Calculated properties

crystal, symmetry, theory, bulk modulus [GPa], experimental value
AsGa₂InP₂, P3m1, PBEsol, 72, -
ordered Si₀.₅Ge₂.₅N₄, I4̄, PET-OMat-S (machine-learned potential), 193, -
Ge2TiSiN4O2, P1, PBEsol, 90, -
LuO₆ScY₂, Cm, PBEsol, 129, -
C₅Hf₂NbTi₂, Imm2, MACE-MPA-0 (machine-learned potential), 264, -
NbSi₄W, P1̄, PBEsol, 206, -
C₅Ta₄Zr, C2/m, PBEsol, 321, -
Ca2SnO4, Pbam, MACE-MPA-0 (machine-learned potential), 118, "bulk modulus = 125 GPa (orthorhombic Pb2PtO4-type, 300 K, high-pressure synchrotron powder XRD)"
Cd₄SSeTe₂, Pmm2, PET-MAD-S 1.6+D3(BJ) (machine-learned potential), 46, -
OPd₄Se₃, I4̄2m, MACE-MPA-0 (machine-learned potential), 75, -
Lu3GaO6, R-3, PBEsol, 168, -
AlGaN₃Y, Cc, PET-MAD-S 1.6+D3(BJ) (machine-learned potential), 173, -
CaIn₂La, I4/mmm, PET-OMat-S (machine-learned potential), 41, -
Ge₃Si₂Sn, I4̄m2, PBEsol, 71, -
Cd₂GeO₈SnZn₂, Pmm2, MACE-MPA-0 (machine-learned potential), 132, -
Au₂BiIn, P6̄m2, PBEsol, 88, -